First-principles data

With mBEEF, we obtain for NaCl-type strontium sulfide (+0.8% uniaxial strain along [111]) an average volume per atom of 28 Å³ per atom. Measurements on unstrained SrS (Fm-3m) find a volume of 27.27 Å³/atom (diffraction). With DFT-HSE06, we obtain for Li3CeBi2 [P-3m1] (+1.5% biaxial strain in the (10-10) plane) an average volume per atom of 24 Å³ per atom. When unstrained Li3CeBi2 (P-3m1) is measured, the volume is 23.63 Å³/atom (200 K, diffraction). With vdW-DF-cx, we obtain for trigonal hafnium niobium selenide (HfNb2Se6) [P-31m, trigonal] an average volume per atom of 22 Å³ per atom. Calculations on CsKCaBrI3 [Imm2] with MACE-MPA-0 (machine-learned potential) yield an average volume per atom of 48 Å³ per atom. With DFT-PBEsol, we obtain for orthorhombic indium aluminum arsenide (In2AlAs3) [Cmc2_1, orthorhombic] an average volume per atom of 26 Å³ per atom. With DFT-PBEsol, we obtain for monoclinic Pd-Au-Zn compound PdAuZn [Cm, monoclinic] (-2.25% biaxial strain in the (001) plane) an average volume per atom of 15 Å³ per atom. With PET-MAD-S 1.6 (machine-learned potential), we obtain for tetragonal Ru2Ge3 (at 3 GPa) an average volume per atom of 15 Å³ per atom. Experimentally, Ru2Ge3 (P-4c2) at ambient pressure has a volume of 14.76 Å³/atom (diffraction). Calculations on Ba3MgTa2O9 [P-3m1] with DFT-HSE06 yield an average volume per atom of 14 Å³ per atom. Experimentally, it has a volume of 13.65 Å³/atom (diffraction). Calculations on monoclinic vanadium molybdenum germanide (VMoGe4) [C2/m, monoclinic] with r2SCAN+SOC yield an average volume per atom of 15 Å³ per atom. Calculations on rhombohedral cadmium beryllium sulfide (CdBe6S7) [R3m, rhombohedral] with DFT-PBEsol yield an average volume per atom of 15 Å³ per atom. Calculations on tetragonal Sc2PSe [P4/mmm, tetragonal] with DFT-PBEsol yield an average volume per atom of 19 Å³ per atom. Calculations on rhombohedral CsYSeTe [R3m, rhombohedral] with MS-B86bl yield an average volume per atom of 37 Å³ per atom.